Calculated properties

In experiments on MgZnO2 (alloy, P63mc), the band gap is 4.5 eV (film). According to HSE03, MgZnO2 [P3m1] has a theoretical smallest direct gap of 3.083 eV.

At the DFT-PBEsol level, Mo2W [P-3m1] shows a lattice constant a of 4.439 Å, a lattice constant c of 2.718 Å, a density of 13.45 g/cm³, a mean distance to the nearest neighbour of 2.716 Å and a shortest distance between two atoms of 2.716 Å.

According to PBE+D3, Al2AsSb [R3m] has a hole mass (harmonic mean over directions) of 0.176 m_e.

According to DFT-PBEsol, ordered NiGe0.5Si0.5 [P21] has a volume of 11.9 Å³ per atom.

According to DFT-PBE, ordered W0.5Mo0.5Si2(100) [C2/m] (slab thickness = 15.7 Å) has a work function of 4.49 eV.

According to DFT-PBE, CuIrNi [P3m1] has a net magnetic moment of 0.23 μB per atom.

At the PBE+D3(BJ) level, SSe2 [C2] shows a volume of 23.5 Å³ per atom.

According to hybrid DFT (HSE06), AlGaNP(11-20) [P3m1] (slab thickness = 3.5 Å) has a theoretical band gap of 3.31 eV.

At the GFN1-xTB (tight binding) level, a neutral Ge vacancy defect in ordered Ge0.125Si0.875 [R3] (32 atoms/cell) shows a density of states within about 0.4 eV of the Fermi level of 0.288 states/eV per atom.

At the CHGNet 0.3.0 (machine-learned potential) level, the (001) surface of Hf2TiN3 [Immm] (18.7 Å film) shows a surface energy of 1.24 J/m².

According to PBEsol+D3(BJ), zinc-blende mercury sulfide(110) (slab thickness = 16.7 Å) has an electron affinity of 5.17 eV.

According to DFT (LDA), a neutral P vacancy (site 1 of 2) in Al2PAs [P-4m2] (24-atom cell) (remark: doubtful) has a net spin moment of the cell of 0.333 μB and a largest spin moment on one atom of 0.025 μB.

At the MACE-MPA-0 (machine-learned potential) level, Co incorporated on the Cu sublattice in Cu2LaSi2 [I4/mmm] (1 in every 10 substituted) shows a substitution energy of -0.14 eV.

According to DFT-PBEsol, neutral K on the Lu site in potassium lutetium tetrafluoride [R-3m] (24 atoms/cell) has a net spin moment of the cell of 2 μB and a largest spin moment on one atom of 0.291 μB.

According to SevenNet-0 (machine-learned potential), AlZn3 [P63/mmc] has an elastic constant C44 of 8.02 GPa, a highest zone-centre vibration of the computed cell of 237.8 cm⁻¹, an energy of mixing from Al and Zn in the P63/mmc structure of 16.52 meV/atom, a Poisson's ratio (Hill average) of 0.400, a longitudinal speed of sound in a polycrystal of 3.562 km/s and a transverse speed of sound in a polycrystal of 1.453 km/s.

At the HSE06@PBE level, ordered GeS0.75Se1.25(100) [C2] (slab thickness = 5.1 Å) shows an ionization potential of 5.79 eV.

At the SevenNet-0 (machine-learned potential) level, AlAsGaN(11-20) [P3m1] (slab thickness = 3.6 Å) shows a surface energy of 0.13 J/m².

Experiment gives Au (Fm-3m) a volume of 16.88 Å³/atom (293 K, diffraction). According to MACE-MPA-0 (machine-learned potential), bcc gold has a volume of 18.2 Å³ per atom.

At the DFT-PBE level, Ir3Rh(100) [I4/mmm] (slab thickness = 7.6 Å) shows a work function of 5.54 eV.

According to SevenNet-0 (machine-learned potential), D1a Ni4W(110) (slab thickness = 4.0 Å) has a surface energy of 2.35 J/m².

At the rVV10 level, an isolated sheet of boron nitride [P-6m2] (2-layer) (remark: doubtful) shows an ionization potential of 5.90 eV.

At the SevenNet-l3i5 (machine-learned potential) level, ordered Cs0.5Rb0.5Br [P4/mmm] shows an elastic constant C44 of 3.34 GPa, a Poisson's ratio (Hill average) of 0.313, a longitudinal speed of sound in a polycrystal of 2.344 km/s, a transverse speed of sound in a polycrystal of 1.222 km/s and an elastic Debye temperature of 119.3 K.

According to DFT (r2SCAN), As incorporated on the P sublattice in lithium hexafluorophosphate [R-3] (1 in every 4 substituted) (remark: doubtful: two programs disagree under PBEsol) has a substitution energy of 2.95 eV.

According to DFT-PBE, Cl incorporated on the B sublattice in B2C2Y [P4/mbm] (1 in every 16 substituted) has a density of states within about 0.4 eV of the Fermi level of 0.150 states/eV per atom.